DFT results

| crystal | space group | case | method | remark | result | expt. |
|---|---|---|---|---|---|---|
| Ru2Ni | C2/c | - | PET-OMat-S (machine-learned potential) | - | bulk modulus 260 GPa | - |
| hexagonal tricopper silicide | P6₃/mmc | - | r2SCAN+SOC | - | volume 11.7 Å³/atom | - |
| LaTi2Si4 | I4/mmm | on the lattice of LaTi2Ga4 | HISS | - | density of states within about 0.2 eV of the Fermi level 0.292 states/eV per atom | - |
| V5Mo2 | I4/mmm | at 5 GPa | r²SCAN | - | lowest optical phonon at the zone centre (negative if imaginary) 29.80 cm⁻¹ | - |
| tetradymite Bi₂Te₂S | - | +2.4% shear strain between [11-20] and [0001] | B3LYP | - | theoretical band gap 1.15 eV | unstrained Bi2Te2S (R-3m): band gap = 0.22 eV (polycrystal, from the Seebeck coefficient against temperature) |
| tetragonal Pt₃Zn | I4/mmm | - | HSE06 | without LO-TO splitting | highest zone-center phonon frequency 189 cm-1 | - |
| monoclinic CaPbCdO₂ICl | Cm | - | r2SCAN+rVV10 | - | formation energy -1.84 eV/atom | - |
| cubic LiSr₄B₃N₆ | Im3̄m | - | HSE06 | - | volume 14.8 Å³/atom | volume = 14.80 Å³/atom (diffraction) |
| rhombohedral BaMgAu₂ | R3̄m | - | AM05 | - | elastic constant C13 28.15 GPa; elastic constant C33 64.76 GPa; elastic constant C44 23.49 GPa; Poisson's ratio (Hill average) 0.275; longitudinal speed of sound in a polycrystal 3.111 km/s; transverse speed of sound in a polycrystal 1.734 km/s | - |
| rhombohedral SbInO₃ | R3c | - | LDA | - | theoretical smallest direct gap 3.213 eV | - |
| monoclinic V₂WO₈ | Cm | - | HSE06+BSE | - | binding energy of the lowest direct exciton 0.635 eV | - |
| orthorhombic MgPb₄Se₄S | Immm | - | r²SCAN | - | hole mass (harmonic mean over directions) 0.207 m_e; shear modulus (Hill average) 28.94 GPa; Young's modulus (Hill average) 73.45 GPa; highest zone-centre vibration of the computed cell 242.7 cm⁻¹; Poisson's ratio (Hill average) 0.269; longitudinal speed of sound in a polycrystal 3.544 km/s | - |
| cubic MoRu | Pm3̄m | - | vdW-DF-cx | - | net magnetic moment 0.00 μB/atom | - |
| Al4P2AsSb | Amm2 | +1.5% biaxial strain in the (001) plane | r²SCAN | - | energy relative to the unstrained cell 3.766 meV/atom; mean in-plane stress, positive in tension 1.714 GPa | - |
| orthorhombic LiSc₂In | Cmcm | - | r²SCAN | doubtful | electron-phonon coupling constant λ 0.281; electrons' mean free path at 300 K 4.881 nm | - |
| trigonal Sn₄TiS₄Se₆ | P3m1 | +1.5% biaxial strain in the (0001) plane | r2SCAN+D3(BJ) | - | strain normal to the (0001) plane -1.151 % | - |
| tetragonal AgAlSiS₄ | I4̄ | - | r2SCAN+D4 | - | hole mass (harmonic mean over directions) 1.440 m_e | - |
| rhombohedral Ti₂GeN | R3̄m | - | r2SCAN+D3(BJ)-ATM | - | Drude plasma energy (mean over directions) 5.351 eV; Drude plasma energy (in the basal plane) 5.841 eV; Drude plasma energy (along c) 4.201 eV; resistivity times mean free path, ρλ (mean over directions) 10.13 10⁻¹⁶ Ω m²; resistivity times mean free path, ρλ (in the basal plane) 8.637 10⁻¹⁶ Ω m²; resistivity times mean free path, ρλ (along c) 15.49 10⁻¹⁶ Ω m² | - |
| HCl | P63mc | - | PBEsol | without LO-TO splitting | highest zone-center phonon frequency 2776 cm-1 | HCl (Cmc21): highest zone-centre phonon = 2748 cm⁻¹ (77 K, vibrational spectroscopy) |
| tetragonal SrAgSi₃ | I4mm | -1.2% biaxial strain in the (110) plane | PBEsol | - | density of states within about 0.2 eV of the Fermi level 0.247 states/eV per atom; energy relative to the unstrained cell 2.204 meV/atom; mean in-plane stress, positive in tension -1.543 GPa | - |
| orthorhombic In₆P₅Sb | C222 | - | PBEsol | - | transverse speed of sound in a polycrystal 2.431 km/s; elastic Debye temperature 270.1 K | - |
| tetragonal LaZn₂HgSi | I4mm | - | PBEsol | without LO-TO splitting | highest zone-center phonon frequency 298 cm-1 | - |
| monoclinic SnTiO₃ | P2₁/m | - | DSH | - | theoretical smallest direct gap 3.693 eV | - |
| orthorhombic CsAuHgTe₂ | Cmme | - | PBEsol | - | volume 35.9 Å³/atom | - |
| monoclinic thallium hafnium bromide | C2/m | - | DD-RSH-CAM+SOC | - | theoretical smallest direct gap 5.048 eV | - |
| BaBe2As2 | I4/mmm | on the lattice of BaBe2P2 | r²SCAN | - | theoretical smallest direct gap 0.268 eV | - |
| tetragonal MgCdS₂ | P4̄m2 | - | HSE06 | doubtful: it includes the strain energy of another functional's geometry | energy of mixing from MgS and CdS in the F-43m structure 0.270 meV/atom | - |
| tetragonal LaAuGa₃ | I4mm | - | HSE06 | - | theoretical band gap 0.00 eV | - |
| tetragonal Y₂Hf₂Ru₃Ir | I4mm | - | HSEsol | - | volume 17.7 Å³/atom | - |
| trigonal In₄B₂As₃Sb₃ | P3m1 | - | r²SCAN | - | mean distance to the nearest neighbour 2.472 Å; lattice constant a 4.198 Å; lattice constant c 21.02 Å; mean distance from the In site to its 4 nearest neighbours 2.704 Å | - |
| tetragonal LiSr₂AgO₄ | P4/mmm | -3% uniaxial strain along [001] | MACE-MPA-0+D3(BJ) (machine-learned potential) | - | lowest optical phonon at the zone centre (negative if imaginary) 106.5 cm⁻¹ | - |
| tetragonal calcium disulphide | I4/mcm | - | HSE06+BSE | - | refractive index at 589 nm with excitons 2.590 | - |